{"compound": "zinc-blende Si0.5Ge0.5", "space_group": "No. 216", "method": "PET-MAD-S 1.6 (machine-learned potential)", "average volume per atom [Å3/atom]": 21.4}
{"compound": "Pt5Ta", "space_group": "No. 12", "system": "-3% (001) biaxial strain", "method": "HSE06", "average volume per atom [Å3/atom]": 15.1}
{"compound": "ordered TiIn0.5Ga0.5", "space_group": "No. 123", "method": "MS2", "average volume per atom [Å3/atom]": 17.0}
{"compound": "Na3InP2", "space_group": "Ibam", "system": "-3% biaxial strain in the (001) plane", "method": "WC", "average volume per atom [Å3/atom]": 23.7, "experiment": "unstrained Na3InP2 (P21/c): volume = 22.15 Å³/atom (diffraction)"}
{"compound": "ordered Li0.5Rb0.5NaS", "space_group": "No. 99", "method": "PET-OMAD-S+D3(BJ) (machine-learned potential)", "average volume per atom [Å3/atom]": 23.0}
{"compound": "ordered Hg0.5Mg0.5Se0.75Te0.25", "space_group": "No. 115", "system": "-0.8% (100) biaxial strain", "method": "PBEsol", "average volume per atom [Å3/atom]": 28.6}
{"compound": "Mg2Hg2ZnS5", "space_group": "R3m", "method": "r2SCAN", "average volume per atom [Å3/atom]": 23.3}
{"compound": "Mg5Ag", "space_group": "No. 189", "method": "r2SCAN", "average volume per atom [Å3/atom]": 20.6}
{"compound": "Y2AsO2", "space_group": "No. 139", "method": "MACE-MPA-0 (machine-learned potential)", "average volume per atom [Å3/atom]": 18.4}
{"compound": "ordered InSe0.25S0.75", "space_group": "No. 8", "system": "+1% (100) biaxial strain", "method": "rVV10", "average volume per atom [Å3/atom]": 28.7}
{"compound": "V2TiS3Se3", "space_group": "No. 156", "method": "r²SCAN+D3(BJ)", "average volume per atom [Å3/atom]": 19.4}
{"compound": "SrCaTi2N4", "space_group": "P4mm", "method": "r2SCAN", "average volume per atom [Å3/atom]": 14.0}
{"compound": "InAlMn", "space_group": "No. 74", "method": "PBEsol", "remark": "not the ground state", "average volume per atom [Å3/atom]": 17.9}
{"compound": "KBrF6 (potassium hexafluorobromate)", "space_group": "No. 148", "method": "r²SCAN+D4", "average volume per atom [Å3/atom]": 14.4}
{"compound": "GaGe5", "space_group": "No. 164", "method": "r2SCAN", "average volume per atom [Å3/atom]": 18.9}
{"compound": "Co3Ga2Al", "space_group": "P4/mmm", "method": "BEEF-vdW", "average volume per atom [Å3/atom]": 11.9}
{"compound": "ordered In0.25Ga0.75Sb0.25As0.75", "space_group": "No. 6", "method": "r2SCAN", "average volume per atom [Å3/atom]": 25.6}
{"compound": "GaMn3Hf2", "space_group": "No. 166", "system": "-0.5% (0001) biaxial strain", "method": "LDA", "average volume per atom [Å3/atom]": 13.6}
{"compound": "Rb2HOBr", "space_group": "No. 11", "method": "SevenNet-0 (machine-learned potential)", "average volume per atom [Å3/atom]": 27.9}
{"compound": "ordered PdIn0.5Al0.5", "space_group": "No. 123", "method": "r²SCAN-L", "average volume per atom [Å3/atom]": 16.1}
{"compound": "ordered Cd0.25Zn0.75Se", "space_group": "No. 160", "method": "r²SCAN+D3(BJ)", "average volume per atom [Å3/atom]": 23.8}
{"compound": "SrIrFeB2", "space_group": "I-4m2", "method": "MACE-MPA-0 (machine-learned potential)", "average volume per atom [Å3/atom]": 16.0}
{"compound": "HfPbSe3", "space_group": "No. 2", "method": "PET-MAD-S 1.6 (machine-learned potential)", "average volume per atom [Å3/atom]": 28.7}
{"compound": "F", "space_group": "R-3m", "system": "at 2 GPa", "method": "rVV10", "remark": "doubtful: two programs disagree under rVV10", "average volume per atom [Å3/atom]": 11.9}